Computed values

r2SCAN+D4 predicts that SbBr3 in C2/m (-1.6% uniaxial strain along [100]) has an E_strain of 0.668 meV atom⁻¹ and a uniaxial normal stress (compression negative) of -0.335 GPa.
r2SCAN predicts that KLaAl2Ge2 in #25 has a density of states within about 0.2 eV of the Fermi energy of 0.381 states/eV per atom.
SevenNet-l3i5 (machine-learned potential) predicts that fluorite TiO2 in Fm-3m has a ΔE vs. anatase of 291.9 meV atom⁻¹.
WC predicts that CaMg2PBi in #156 (under biaxial strain of +3.6% in the (11-20) plane) has a lowest Γ-point phonon frequency excluding acoustic modes (imaginary reported as negative) of 94.63 cm^-1.
PBEsol predicts that Co2NiCu in #44 ([100], [010] shear strain component = +3.6%) has a density of states within about 0.2 eV of the Fermi energy of 1.088 states/eV per atom, an average Fermi velocity of 2.559 10⁵ m/s, a spin polarisation near the Fermi level of -71.17 %, a maximum local spin moment of 1.625 μ_B, an E_strain of 3.027 meV atom⁻¹ and a shearing stress (τ) of 2.528 GPa.
PBEsol gives Ca2SrP2O8 in R-3m (remark: doubtful) an orientationally averaged effective hole mass (harmonic average) of 1.840 m₀.
r2SCAN gives a two-dimensional crystal of HfSnSe2Te2 a work function Φ of 5.6 eV.
rev-vdW-DF2 gives PbTe3S in Cm a density of 6.521 g/cm3, a mean nearest-neighbour (NN) spacing of 2.859 Å, an a-axis lattice constant of 12.21 Å, a b of 4.180 Å, a lattice constant c of 13.10 Å and a β (conventional cell) of 108.5 °.
PBE predicts that zirconium oxide (ZrO2) in #29 (under biaxial strain of +2% in the (001) plane) has a calculated lowest direct band-gap energy E_dir of 3.922 eV. When unstrained ZrO2 (monoclinic, P21/c) is measured, the smallest direct gap is 5.3 eV (electron energy loss spectroscopy).
PBE predicts that RbBe2BO3F2 in R32 has a me* of 0.56 m₀.
revPBE gives gallium(III) arsenide (GaAs) (-3% strain applied along the [111] axis) an E_strain of 7.896 meV atom⁻¹ and a uniaxial normal stress (compression negative) of -3.482 GPa.
r2SCAN predicts that PbIn9 in #5 has a ΔHf of 0.0 eV per atom.
PBE predicts that ordered SnS1.5Se0.5 in #164 (in the unit cell of Mo2S3Se) has a density of states within about 0.4 eV of the Fermi energy of 0.404 states/eV per atom.
PET-OMAD-S (machine-learned potential) predicts that potassium niobium oxide (KNbO3) in #148 has a volume of 15 A^3/atom. In the lab, KNbO3 (P4mm) shows a volume of 12.98 Å³/atom (diffraction).
PBEsol predicts that Ni in Fm-3m has a density of states within about 0.2 eV of the Fermi energy of 1.722 states/eV per atom, an average Fermi velocity of 2.776 10⁵ m/s, a spin polarisation near the Fermi level of -79.22 % and a maximum local spin moment of 0.658 μ_B. When it is measured, the ordered moment is 0.6 μB (fcc, for Ni, 0 K, neutron diffraction).
PBE0@PBE gives Cd6SeSTe4 in #143 (+2.4% strain applied along the [1-100] axis) a calculated band gap of 1.7 eV.